Calculated properties

| formula | space group | system | method | bulk modulus [GPa] | expt. |
|---|---|---|---|---|---|
| ScAuHg | P4/mmm | - | r2SCAN meta-GGA | 102 | - |
| Cu3Pt2Ir | Pmmm | - | DFT (PBEsol) | 237 | - |
| Fe3N | P-6m2 | - | MACE-MPA-0 (machine-learned potential) | 138 | Fe3N (P6322): bulk modulus = 154 GPa (powder, synchrotron X-ray diffraction in a diamond anvil cell) |
| V2Si5C7 | R3m | - | PET-OMat-S (machine-learned potential) | 199 | - |
| γ-PdCl2 | - | - | r2SCAN+rVV10 | 28 | - |
| In2Ir | Fm-3m | - | BLYP | 86 | - |
| C15 Bi2K | - | - | DFT (PBEsol) | 35 | - |
| Cd2Sr3P4 | C2/m | - | DFT (PBEsol) | 55 | - |
| AgCoBa2N | P4/mmm | - | MACE-MPA-0 (machine-learned potential) | 42 | - |
| Zn4MgSe2Te3 | R3m | - | MACE-MPA-0 (machine-learned potential) | 45 | - |
| Au2RbPSe4 | I222 | - | PET-MAD-S 1.6 (machine-learned potential) | 17 | - |
| cubic antiperovskite Ca3GeO | Pm-3m | - | DFT-LDA | 71 | - |
| GaAuSc | P-6m2 | - | MACE-MPA-0 (machine-learned potential) | 95 | - |
| PbCa2I6 | P-31m | - | vdW-DF3-opt2 | 14 | - |
| AuRbCl4 | P2_1/c | - | PET-OMAD-S+D3(BJ) (machine-learned potential) | 14 | - |
| LuAsO3 | R3m | - | MACE-MPA-0 (machine-learned potential) | 79 | - |
| MoTa4 | I4/m | - | PET-OMat-S (machine-learned potential) | 197 | - |
| CoCrGe | P-62m | - | DFT (PBEsol) | 190 | - |
| Co3Ta4 | P6/mmm | - | EAM (force field) | 154 | - |
| ScIn3AlN5 | Imm2 | - | HSE06 hybrid DFT | 156 | - |
| RhMn4Ta5 | P4/mmm | - | r2SCAN meta-GGA | 252 | - |
| Sr4Si3O10 | I4/mmm | - | rigid-ion Morse (force field) | 172 | - |
| Bi5InSr2 | I4/mmm | - | DFT (PBEsol) | 45 | - |
| Al2Hg2FeMn3 | Fmmm | constrained to the Mn3FeZn2Al2 lattice | MACE-MPA-0 (machine-learned potential) | 234 | - |
| Hf2InYO7 | Imma | - | r2SCAN meta-GGA | 178 | - |
| RuTa4 | I4/m | - | DFT (PBEsol) | 235 | - |
| SnNiAu2 | P4/nmm | - | BEEF-vdW | 99 | - |
| Li3YAs2 | P-3m1 | - | DFT (PBEsol) | 58 | - |
| KIrS2 | P-3m1 | - | HISS | 83 | - |
| La3LuO | Pm-3m | - | DFT (PBEsol) | 60 | - |
| Cd5TiSc4 | P4/mmm | - | MACE-MPA-0 (machine-learned potential) | 67 | - |
| InZnPd4Sc2 | C2/m | ordered variant in C2/m | PET-OMAD-S (machine-learned potential) | 128 | - |